Compound	Space group	Theory	Volume [Å³ per atom]	measured
NaZnAl2N3	P6_3/mmc, no. 194	DFT-r2SCAN	12.4	-
La2YRhO6	Pmc21	DFT-r2SCAN	13.9	-
GaS2	P2_1, no. 4	r²SCAN+rVV10	23.9	-
Cu2GeO4	C2/m, no. 12	r²SCAN+U	10.7	-
BaY2SnSe6	P2_1/m, no. 11	DFT-r2SCAN	28.2	-
Mn2CuIn	F-43m, no. 216	DFT-r2SCAN	15.5	-
Cu2Hg2O5	P4/mmm	r²SCAN+rVV10	11.6	-
MnP-type iron(II) sulfide	-	r²SCAN+rVV10	14.5	FeS (P-62c): volume 15.08 Å³/atom (294 K, diffraction)
Ba2SnMo2N4	P4/mnc, no. 128	DFT-r2SCAN	18.6	-
BaZn3O4	P3_121, no. 152	DFT-r2SCAN	13.9	-
Ba2GeSiP4	P1	DFT-r2SCAN	25.6	-
CuVF4	P21/c	r²SCAN+U	11.8	-
pyrochlore La2Mo2O7	-	DFT-r2SCAN	13.5	La2Mo2O7 (Pnnm): volume 13.05 Å³/atom (diffraction)
Mg3ZrO5	P21/c	DFT-r2SCAN	10.6	-
BiAuHfTe4	P6_3mc, no. 186	r²SCAN+rVV10	31.5	-
Ti2NbAl2	C2/m, no. 12	DFT-r2SCAN	16.6	-
YAuGe	P6_3mc, no. 186	DFT-r2SCAN	20.9	volume 20.52 Å³/atom (diffraction)
Sc3RhO6	R-3	r²SCAN+rVV10	11.5	-
Al2MoO5	C2/m, no. 12	DFT-r2SCAN	10.5	-
Mn4Cu2Ga2N	I4/mmm	DFT-r2SCAN	12.9	-
Co6Be7Al3	P4/mmm	DFT-r2SCAN	9.5	-
In3N	P-3m1, no. 164	DFT-r2SCAN	22.0	-
KLi6Ni2N3	P-3m1	DFT-r2SCAN	12.5	-
NiVTe2	Pmna, no. 53	DFT (LDA)	20.0	-